DFT results

| Crystal | Symmetry | Case | Theory | Remark | Result | measured |
|---|---|---|---|---|---|---|
| YZr2Cu6 | P6/mmm, #191 | - | DFT-r2SCAN | - | Y-site Vzz 8.92 ×10²¹ V/m²; EFG asymmetry (Y) 0.00; Zr-site Vzz 0.70 ×10²¹ V/m²; EFG asymmetry (Zr) 0.00; Zr NQCC (absolute value) 2.97 MHz; highest pure quadrupole resonance frequency of zirconium 0.892 MHz | - |
| ScMgIn | P6_3/mmc, #194 | - | DFT-r2SCAN | - | real relative permittivity (n² − k²) at 633 nm 1.1; imaginary dielectric function ε2(633 nm) 23 | - |
| GeNb3O6 | P6_3/mcm, #193 | - | DFT-r2SCAN | - | average interband ε₂ between 800 and 2500 nm 0.84 | - |
| HoPtGe | Pnma, #62 | - | DFT-r2SCAN | - | absorption cross section per particle volume (C_abs/V) for a small sphere immersed in water, 400 to 700 nm 16 μm²/μm³; absorption cross section per particle volume (C_abs/V) for a small sphere immersed in water, 700 to 1350 nm 7.8 μm²/μm³ | - |
| Sc5Sn3Se | P6_3/mcm, #193 | - | DFT-r2SCAN | metallic, and in good metals electrons carry most of the heat | B/G ratio 1.40; longitudinal elastic wave velocity (vl) 5.33 km s⁻¹; transverse elastic wave velocity vt 3.22 km s⁻¹; average sound velocity 3.56 km s⁻¹; Debye characteristic temperature 376 K; minimum lattice thermal conductivity 0.82 W m-1 K-1 | - |
| LaMgSn | P6_3/mmc, #194 | - | DFT-r2SCAN | - | 5p orbital population per Sn atom (occupied states) 3.4; EF-referenced center of mass of the occupied Sn 5p partial DOS -2.30 eV | - |
| Y5Rh2Ga | I4/mcm, #140 | - | DFT-r2SCAN | - | Rh-site Vzz -6.41 ×10²¹ V/m²; EFG asymmetry (Rh) 0.30; Ga-site Vzz -0.13 ×10²¹ V/m²; EFG asymmetry (Ga) 0.00; Ga NQCC (absolute value) 0.520 MHz; highest pure quadrupole resonance frequency of gallium 0.260 MHz | - |
| MnWO3 | R-3 | - | r2SCAN+U | - | Mn-site Vzz 2.74 ×10²¹ V/m²; EFG asymmetry (Mn) 0.00; Mn NQCC (absolute value) 21.8 MHz; highest pure quadrupole resonance frequency of manganese 6.55 MHz; W-site Vzz 34.9 ×10²¹ V/m²; EFG asymmetry (W) 0.00 | - |
| Sc2FePt | P4/mmm, #123 | - | DFT-r2SCAN | - | mean Bader charge on scandium atoms 1.51 e; mean Bader charge on iron atoms -1.26 e; mean Bader charge on platinum atoms -1.76 e | - |
| HoCoIn5 | P4/mmm, #123 | - | DFT-r2SCAN | - | volume per atom 22 Å3/atom | volume = 21.89 Å³/atom (diffraction) |
| InCrF6 | C2/m, #12 | - | r2SCAN+U+rVV10 | - | site-projected magnetic moment of Cr 2.40 μB | - |
| Pd3Au2Sb | Cmmm, #65 | - | DFT-r2SCAN | - | bulk modulus B 140 GPa | - |
| Zr2Co2Ge2C | C2/m, #12 | - | DFT-r2SCAN | - | site-projected magnetic moment of Zr 0.07 μB; site-projected magnetic moment of Co 0.88 μB | - |
| CrMn3N | Pmn2_1, #31 | - | DFT-r2SCAN | - | d ln M/d ln V 0.94; bulk modulus 89.3 GPa | - |
| Tl2MgCl3F | Immm, #71 | - | r2SCAN+rVV10 shifted to the HSE06 gap | - | long-wavelength refractive index 2.01; ion-clamped dielectric constant 4.05; index of refraction at 589 nm 2.08; static electronic birefringence 0.052; Δn at 589 nm 0.064; V-number 19 | - |
| ordered CdTe0.5Se0.25S0.25 | I-42m, #121 | - | r2SCAN+rVV10 | - | 4d orbital population per Cd atom (occupied states) 10; Cd 4d-band center vs. VBM (occupied states) -8.16 eV; 5s orbital population per Te atom (occupied states) 1.9; Te 5s-band center vs. VBM (occupied states) -10.66 eV; 5p orbital population per Te atom (occupied states) 5.1; Te 5p-band center vs. VBM (occupied states) -1.84 eV | - |
| TlNiMnSe3 | P2_1/m, #11 | - | DFT-r2SCAN | - | mean Bader charge on thallium atoms 0.58 e; mean Bader charge on nickel atoms 0.43 e; mean Bader charge on manganese atoms 1.18 e; mean Bader charge on selenium atoms -0.73 e | - |
| Ni2Pt9In | P4/mmm, #123 | - | DFT-r2SCAN | - | 3d-projected local density of states at the Fermi level per eV per nickel atom 1.72; 5d-projected local density of states at the Fermi level per eV per platinum atom 0.93; 5s-projected local density of states at the Fermi level per eV per indium atom 0.11; 5p-projected local density of states at the Fermi level per eV per indium atom 0.12 | - |
| CsGdCrS3 | Cmcm, #63 | - | r2SCAN+rVV10 | - | magnetization M 0.0 μB/atom | - |
| C10H20O2Si | P-1, #2 | - | r2SCAN+rVV10 | - | shear elastic modulus 7.4 GPa; E 18.6 GPa; negative ratio of transverse to axial strain 0.27; mass per unit volume 1.30 g cm⁻³; bulk modulus 13.0 GPa; universal elastic anisotropy index 2.4 | - |
| YNi3Zn9 | C2/m | - | DFT-r2SCAN | - | reflectivity for light of wavelength 450 nm 57 %; reflectivity for light of wavelength 550 nm 58 %; reflectivity for light of wavelength 633 nm 59 %; reflectivity for light of wavelength 650 nm 59 % | - |
| ScPtAs | F-43m, #216 | - | DFT-r2SCAN | - | interband contribution to ε2 at 0.5 eV 7.1; interband contribution to ε2 at 0.75 eV 7.2; interband contribution to ε2 at 1 eV 7.1; interband contribution to ε2 at 1.25 eV 7.1; interband contribution to ε2 at 1.5 eV 7.3; interband contribution to ε2 at 2 eV 12 | - |
| ScNi4Sn6 | I-42m | - | DFT-r2SCAN | - | electronic density of states N(EF) with SO coupling 0.50 per eV per atom | - |
| MgRuSn | I4mm, #107 | 119Sn Mössbauer spectroscopy | DFT-r2SCAN | - | δIS (Sn, rel. to CaSnO3 or SnO2) 1.72 mm/s; quadrupole splitting ΔEQ of Sn 0.74 mm/s; Sn-site Vzz -8.91 ×10²¹ V/m²; EFG asymmetry (Sn) 0.00 | - |